Calculated properties

- trigonal Al$_{3}$P$_{2}$As (P3m1), under uniaxial strain of -0.75% in the [1$\bar{1}$00] direction: HSE06 calculated band gap 1.96 eV
- tetragonal La$_{3}$AuZn$_{2}$ (P4/mmm): PET-OMAD-S (machine-learned potential) (remark: doubtful: it relaxed to a cell whose proportions differ from the given one's by over 8%) bulk modulus 55 GPa
- 2H-ScCuO$_{2}$: HSE12 calculated band gap 4.11 eV; vs expt.: ScCuO2 (phase not stated): optical gap = 3.3 eV
- monoclinic Ba$_{2}$SnPbO$_{6}$ (C2/m), ε = +2% along [100], all other strain components zero: HSE06 calculated smallest direct gap 1.210 eV, energy relative to the unstrained cell 4.359 meV/atom, uniaxial stress, positive in tension 4.621 GPa
- wurtzite CdSe (P63mc), -1% biaxial strain in the (10-10) plane: LDA lowest optical phonon at the zone centre (negative if imaginary) 31.13 cm⁻¹
- orthorhombic InAlB$_{2}$Sb$_{4}$ (Pmm2): HLE17 density of states within about 0.2 eV of the Fermi level 0.033 states/eV per atom
- chalcopyrite silver aluminium telluride: r2SCAN calculated band gap 1.68 eV; vs expt.: band gap = 2.27 eV (chalcopyrite, 300 K)
- VSn2S6 (R-3): r2SCAN+rVV10 (remark: doubtful: it includes the strain energy of another functional's geometry) formation energy -0.66 eV/atom
- monoclinic BiSbSeTe$_{2}$ (P2/m): r2SCAN0 calculated band gap 1.12 eV
- rhombohedral carbon ditelluride (R$\bar{3}$c): r2SCAN+rVV10 calculated band gap 1.16 eV
- c-indium sesquioxide, +1.2% biaxial strain parallel to (001): r2SCAN (remark: without LO-TO splitting) highest zone-center phonon frequency 610 cm-1; vs expt.: In2O3 (Ia-3): highest zone-centre phonon = 636 cm⁻¹ (at 10 K, by Raman spectroscopy, on a single crystal)
- orthorhombic Ca$_{2}$MgSbBi (Cmc2$_{1}$): PBEsol (remark: without LO-TO splitting) highest zone-center phonon frequency 257 cm-1